Computed values

formula & space group & case & functional & remark & result & experimental value \\
\hline
V3Se4 & P-1 & +2.25% uniaxial strain along [100] & MACE-MPA-0 (machine-learned potential) & - & volume 19 Å³ per atom & unstrained V3Se4 (C2/m): volume 18.24 Å³/atom (diffraction) \\
Cr2Mn3Al & P4/mmm & at 10 GPa & r²SCAN & - & lattice constant a 2.774 Å; lattice constant c 8.410 Å; density 7.588 g/cm³; mean distance to the nearest neighbour 2.369 Å; shortest distance from Cr to its first shell of neighbours 2.325 Å; longest distance from Cr to its first shell of neighbours 2.422 Å & - \\
Cd$_6$S$_2$SeTe$_3$ & P3m1, No. 156 & +2% axial strain in the [0001] direction & PBEsol & - & volume 30 Å³ per atom & - \\
BaSrSnS4 & I4mm & - & PBEsol & - & mean electron effective mass 0.42 electron masses & - \\
CrGaF$_6$ & R-3, No. 148 & in the unit cell of CrAlF$_6$ & HSE06 & - & largest spin moment on one atom 2.856 μB & - \\
Ag5Cd4 & I4/mmm & - & PBEsol & - & density 10.15 g/cm³; mean distance to the nearest neighbour 2.920 Å; lattice constant a 8.843 Å; lattice constant c 4.140 Å; mean distance from the Cd site to its 12 nearest neighbours 2.945 Å & - \\
Co$_2$Fe$_3$Ni$_2$ & R3m, No. 160 & - & r²SCAN & - & net magnetic moment 1.8 μB per atom & - \\
MgPt$_4$PdSb & P4/mmm, No. 123 & under biaxial strain of -0.75% in the (001) plane & v2-sregTM & - & density of states within about 0.2 eV of the Fermi level 0.360 states/eV per atom & - \\
AgBGe$_4$N$_4$ & P-43m, No. 215 & - & r²SCAN & without LO-TO splitting & highest zone-center phonon frequency 1054 cm⁻¹ & - \\
B1 MgSe & - & - & MACE-MPA-0 (machine-learned potential) & - & highest zone-centre vibration of the computed cell 309.9 cm⁻¹ & - \\
RbLi2InF6 & R-3 & - & HSE06 & - & computed band gap 7.6 eV & - \\
Mg2Zn2S3Te & R3m & - & PBEsol & - & computed smallest direct gap 0.192 eV & - \\
TaRh$_2$Al & P4/mmm, No. 123 & -1% axial strain in the [110] direction & LAK & - & computed band gap 0.0 eV & - \\
Ti$_3$C$_2$Si & P6$_3$/mmc, No. 194 & at 1.5 GPa & HSE06 & - & computed band gap 0.0 eV & Ti3C2Si (P63/mmc) at ambient pressure: band gap 0 eV (a metal, no gap) \\
ordered CdS$_{0.5}$Se$_{0.5}$ & P4/mmm, No. 123 & - & PBEsol & - & formation energy -0.5 eV per atom & - \\
LaPtPb2 & P4/nmm & - & WC & - & computed band gap 0.0 eV & - \\